Li2BC3N3 [Pmmn]; DFT-r2SCAN; ρ: 1.30 g cm⁻³; energy above the lowest-energy combination of other phases: 511 meV per atom; atomization energy per atom: 5.39 eV/atom
MoSeI [F-43m]; r2SCAN+D4; ρ: 6.83 g cm⁻³; energy above the lowest-energy combination of other phases: -2 meV per atom
YPdGe [Imm2]; DFT-r2SCAN; ρ: 7.60 g cm⁻³; energy above the lowest-energy combination of other phases: 23 meV per atom; atomization energy per atom: 5.06 eV/atom; electronic density of states at the Fermi level N(EF): 0.59 per eV per atom
SrEuMgWO6 [F-43m]; DFT-r2SCAN; net magnetization: 0.7 μB per atom
NaCrSi2O6 pyroxene; r2SCAN+U; average volume per atom: 11 Å³/atom; vs expt.: volume 10.46 Å³/atom (diffraction)
BH3 [P21/c], no spin; DFT-PBE; ρ: 0.44 g cm⁻³; atomization energy per atom: 3.30 eV/atom; vs expt.: BH3 (phase not stated): density 0.577 g/cm³ (90 K, solid)
Li2MnCrO4 [P-1], double counting: following, kelvin: 600; PBEsol+DMFT at 600 K; relative spectral weight of the magnetic ions at the poorer edge of that gap: 47 %
Pd4Sn7Bi [R3m]; DFT-r2SCAN; calculated electronic band gap: 0.0 eV
CuNi2O3 [C2/m]; DFT-HSE06; average volume per atom: 9 Å³/atom
LiLa(CN2)2 [I4/mcm]; DFT-r2SCAN; average volume per atom: 12 Å³/atom
Cs3CoBr5 [I4/mcm]; DFT-PBE; average volume per atom: 42 Å³/atom; vs expt.: volume 37.39 Å³/atom (diffraction)
CeGa [Cmcm]; DFT-PBE; net magnetization: 0.5 μB per atom